Computed values

Ru3Co6Cu5 (P3m1), +0.5% uniaxial strain along [0001] by PET-OMat-S (machine-learned potential) -> ΔE vs. the undeformed cell 0.242 meV per atom, applied uniaxial stress (σ > 0 for tension) 1.288 GPa
CdI2-type hafnium diselenide, +1.5% biaxial strain in the (0001) plane by PET-OMat-S+D3(BJ) (machine-learned potential) -> volume 24.8 Å^3/atom
ScCu2InO4 (C2/m), -1.5% uniaxial strain along [001] by r2SCAN meta-GGA -> ΔE vs. the undeformed cell 1.484 meV per atom, applied uniaxial stress (σ > 0 for tension) -2.182 GPa
Ti4CN3 (R-3m) by DFT (PBE) -> volume 9.7 Å^3/atom
GdCu5 (P6/mmm), +2% uniaxial strain along [11-20] by SevenNet-0 (machine-learned potential) -> ΔE vs. the undeformed cell 1.643 meV per atom, applied uniaxial stress (σ > 0 for tension) 1.730 GPa
cubic BaTiO3 (Pm-3m), +3% uniaxial strain along [001] by rigid-ion Morse (force field) -> volume 12.9 Å^3/atom; vs experiment: unstrained BaTiO3 (Pm-3m): volume = 13.14 Å³/atom (298 K, diffraction)
nickel orthotellurate (R3) by SCAN -> net magnetic moment μ 0.20 μB/atom
CaMgTi2O6 (Imm2) by rigid-ion Morse (force field) -> lowest optical-branch frequency at the BZ center (negative for an imaginary mode) 81.65 1/cm
BaSi6 (Cmcm) by DFT (PBE) -> calculated band gap 0.00 eV
WTe2, sheet, -1.5% biaxial strain in its plane by SevenNet-0 (machine-learned potential) -> ΔE vs. the undeformed cell 3.625 meV per atom, mean normal membrane stress (tension positive) -1.099 N/m
HgCd2O3 (Cm) by SevenNet-l3i5 (machine-learned potential) -> volume 17.5 Å^3/atom
Pb3Ge (C2/m), on the lattice of Sn3Ge by DFT (PBEsol) -> ⟨dNN⟩ 3.011 angstrom, mean distance between the lead site and the 6 closest atoms 3.174 angstrom
ZrVN2 (P4/mmm) by r2SCAN meta-GGA (remark: doubtful) -> volume 10.9 Å^3/atom
tantala (Cmmm), -2.4% uniaxial strain along [001] by DFT-LDA -> calculated band gap 1.87 eV; vs experiment: unstrained Ta2O5 (phase not stated): band gap = 3.9 eV
Au10InBi (C2), -1.5% biaxial strain in the (100) plane, other dimensions held by DFT (PBEsol) -> calculated band gap 0.00 eV
WCoPtNi (Pmmm), on the lattice of FeCoPtNi by optB88-vdW -> density of electronic states g(E) within roughly 0.2 eV on either side of the Fermi level 1.231 states/eV per atom, highest spin moment of any atom 0.000 Bohr magnetons
tetragonal potassium niobium oxide, -2.4% biaxial strain in the (001) plane, other dimensions held by RPBE -> calculated band gap 1.68 eV
demicheleite-(Cl) (bismuth sulfide chloride), +3% biaxial strain in the (001) plane by PBE+D3(BJ) -> longest S bond length in the first coordination shell 2.743 angstrom, strain along the (001) plane normal -4.016 %
ErNi2Sn (P6_3/mmc) by DFT (PBE) -> formation energy -0.42 eV per atom
Hf3GeO8 (P4/mmm) by MACE-MPA-0 (machine-learned potential) -> volume 10.5 Å^3/atom
silver metaborate (I-42d) by MACE-MPA-0 (machine-learned potential) -> VRH shear modulus G 75.42 GPa, Hill Young's modulus EH 198.2 GPa, C11 298.2 GPa, C12 119.8 GPa, C13 135.3 GPa, C33 228.8 GPa
PtPd3Ge2Si2 (Pm) by PET-MAD-S 1.6 (machine-learned potential) -> VRH shear modulus G 60.82 GPa, Hill Young's modulus EH 159.5 GPa, νH 0.311, longitudinal sound velocity vl (polycrystalline) 4.823 km s⁻¹, speed of sound (shear waves, polycrystal) 2.525 km s⁻¹, Debye temperature from elastic constants 336.7 K
tetragonal TaRu, +2% biaxial strain in the (001) plane by r2SCAN meta-GGA -> density of electronic states g(E) within roughly 0.2 eV on either side of the Fermi level 1.084 states/eV per atom, ⟨vF⟩ 4.401 10⁵ m/s
Ti2MoN3 (I4/mmm) by LAK -> volume 10.0 Å^3/atom
ordered CdSe0.5Te0.5 (P3m1), -1% biaxial strain in the (11-20) plane by Stillinger-Weber (force field) (remark: without LO-TO splitting) -> highest Γ-point phonon frequency 245 1/cm
FeNbSe4 (P-6m2), -0.75% uniaxial strain along [11-20] by DFT-LDA -> net magnetic moment μ 0.23 μB/atom
CuAu-I ordered In0.5Ga0.5As (P-4m2), +3% uniaxial strain along [110] by DFT (PBEsol) -> ΔE vs. the undeformed cell 4.136 meV per atom, applied uniaxial stress (σ > 0 for tension) 1.837 GPa
MnCoNi2 (R3m) by MACE-MPA-0 (machine-learned potential) -> lowest optical-branch frequency at the BZ center (negative for an imaginary mode) 100.5 1/cm
Mn3Fe5 (Cmm2), at 9 GPa by DFT (PBEsol) -> longest Fe bond length in the first coordination shell 2.401 angstrom, relative volume variation -3.492 %
RbMnBr3 (P63/mmc), spins ferromagnetic by DFT (PBE) -> volume 33.1 Å^3/atom; vs experiment: RbMnBr3 (P63/mmc): volume = 31.43 Å³/atom (diffraction)
MgF2 (Pbcn) by DFT (PBEsol) -> theoretical density 3.183 g/cc, ⟨dNN⟩ 1.973 angstrom, lattice parameter a 4.608 angstrom, b-axis lattice constant 5.570 angstrom, c-axis lattice parameter 5.065 angstrom, mean distance between the magnesium site and the 6 closest atoms 2.002 angstrom; vs experiment: MgF2 (P42/mnm): density = 3.18 g/cm³ (Irtran 1)
ScAlNb2O8 (Cm) by MACE-MPA-0 (machine-learned potential) -> formation energy -3.05 eV per atom